First-principles data

In the lab, LaNbO4 (C2/c) shows a band gap of 4.35 eV (monoclinic fergusonite, powder, UV-vis diffuse reflectance).
Task: estimate the M06 result for monoclinic LaNbO4.
Answer: theoretical band gap 6.07 eV

Task: estimate the HSE06 result for RbInO2 (R3m).
Answer: theoretical band gap 3.65 eV

Q: What does SOGGA give for Ge5Si (I-4m2, tetragonal) ((001) biaxial strain, ε = -0.8%)?
A: The theoretical band gap is 0.32 eV.

Q: What does r²SCAN give for Sr4Au4Bi3Sb (P-43m)?
A: The theoretical band gap is 0.00 eV.

Task: estimate the HSE06 result for B2 BeTi.
Answer: theoretical band gap 0.00 eV

Task: estimate the WC result for intermetallic NbMo2W (Ama2, orthorhombic).
Answer: theoretical band gap 0.00 eV

Task: estimate the r2SCANh result for InAl3Sb2As2 (Cm) (-0.8% biaxial strain in the (010) plane).
Answer: theoretical band gap 0.87 eV

Q: What does HSE06 give for intermetallic Nb2WMo (Cmm2, orthorhombic)?
A: The theoretical band gap is 0.00 eV.

Task: estimate the GLLB-SC result for Mg3Zn3S5Se (P3m1).
Answer: theoretical band gap 3.21 eV

Task: estimate the HSE06 result for ScGaN2 (P3m1) (-4.5% uniaxial strain along [1-100], other dimensions held).
Answer: theoretical band gap 3.66 eV

Experiment gives HfS2 (1T layered, P-3m1) at ambient pressure a band gap of 2.0 eV.
Q: What does LDA give for CdI2-type HfS2 (under an applied pressure of 3 GPa)?
A: The theoretical band gap is 0.21 eV.

Q: What does HSE06 give for Rb3TeH (Pm-3m)?
A: The theoretical band gap is 3.41 eV.

Task: estimate the PBEsol result for InAlSTe (Pm, monoclinic).
Answer: theoretical band gap 0.70 eV

Q: What does r²SCAN give for InGa5P5Sb (P3m1, trigonal) ((0001) biaxial strain, ε = +2.4%)?
A: The theoretical band gap is 0.00 eV.

Q: What does r2SCAN+SOC give for intermetallic CaZnGa2Al (I-4m2, tetragonal) ((001) biaxial strain, ε = +3%)?
A: The theoretical band gap is 0.00 eV.

Q: What does PBEsol give for Sn3Si2Ge (Imm2, orthorhombic)?
A: The theoretical band gap is 0.17 eV.